Calculated properties

α-magnesium antimonide was studied in DFT (PBEsol), where its average volume per atom equals 26 Å^3/atom. When it is measured, the volume is 26.18 Å³/atom (diffraction).

TiMo5Si4 [P4/mmm] was studied in BEEF-vdW, where its average volume per atom equals 15 Å^3/atom.

Within HSE06+D3, triclinic SiAsS [No. 2] is found to have an average volume per atom of 24 Å^3/atom.

rhombohedral In<sub>2</sub>Ga<sub>3</sub>Al<sub>2</sub>P<sub>7</sub> [No. 160] was studied in GFN1-xTB (tight binding), where its average volume per atom equals 23 Å^3/atom.

rhombohedral HfZrNiGa<sub>3</sub> [No. 160] was studied in optPBE-vdW, where its average volume per atom equals 16 Å^3/atom.

Within DFT (PBEsol), AgHg2LuSe2S2 [Cm] is found to have an average volume per atom of 26 Å^3/atom.

tetragonal LiBiTi<sub>2</sub>O<sub>6</sub> [No. 99] was studied in SevenNet-0 (machine-learned potential), where its average volume per atom equals 13 Å^3/atom.

Within DFT-LDA, HfTiSe4 [P2/m] (+1% biaxial strain in the (100) plane) is found to have an average volume per atom of 22 Å^3/atom.

wurtzite indium(III) arsenide [No. 186] was studied in HISS, where its average volume per atom equals 28 Å^3/atom. Experiment gives InAs (F-43m) a volume of 27.79 Å³/atom (diffraction).

hexagonal KAuTe [No. 194] was studied in HSE12s, where its average volume per atom equals 32 Å^3/atom. Experimentally, it has a volume of 30.36 Å³/atom (diffraction).

Within DFT-LDA, tetragonal NaBaZr<sub>2</sub>O<sub>6</sub> [No. 123] is found to have an average volume per atom of 14 Å^3/atom.

Within r2SCAN meta-GGA, cubic MgTiIrGa [No. 216] (-1% uniaxial strain along [111]) is found to have an average volume per atom of 15 Å^3/atom.

Within r2SCAN meta-GGA, tetragonal CsKS [No. 131] is found to have an average volume per atom of 40 Å^3/atom.

Within PET-OMat-S (machine-learned potential), orthorhombic ordered MoSi<sub>0.5</sub>Ge<sub>0.5</sub> [No. 65] is found to have an average volume per atom of 15 Å^3/atom.

Within DFT (PBEsol), orthorhombic Pt<sub>2</sub>Pd<sub>2</sub>Hg [No. 71] is found to have an average volume per atom of 16 Å^3/atom.

trigonal Ni<sub>2</sub>Ga<sub>2</sub>Al [No. 164] was studied in SOGGA, where its average volume per atom equals 13 Å^3/atom.